Simulation summary

Within PBEsol+D3(BJ), BeZnSe2 (P1) is found to have a calculated E_g of 2.2 eV.

When Ga2SeTe2 (defect zincblende, semi-periodic 2D vacancy structures, F-43m) is measured, the bulk modulus is 40.5 GPa (powder, 300 K, high-pressure X-ray diffraction in diamond anvil cell). Within LDA, rhombohedral Ga2SeTe2 (R-3m) is found to have a compression modulus of 49 GPa.